{"formula": "MnCoP", "sg": "P4/nmm", "measured": "MnCoP (Pnma): net moment 1.01 μB/atom (from the magnetisation)", "xc": "r2SCAN", "net magnetization [Bohr magnetons per atom]": 0.00}
{"formula": "lanthanum oxyselenide", "sg": "I4/mmm, tetragonal", "xc": "PBE", "density ρ [g/cm³]": 6.17, "cohesive energy (E_coh) [eV/atom]": 6.55}
{"formula": "FeCsF₆", "sg": "R3̄, rhombohedral", "xc": "r2SCAN", "density ρ [g/cm³]": 3.78, "E_compound − E_competing phases [meV/atom]": -132, "cohesive energy (E_coh) [eV/atom]": 3.73}
{"formula": "GdRb₃I₆", "sg": "R3, rhombohedral", "xc": "PBE", "largest site-resolved magnetic moment [Bohr magnetons]": 6.91, "magnetisation μ0M [T]": 0.15, "FM stabilisation energy against the most favourable competing order [meV per magnetic atom]": 0.0}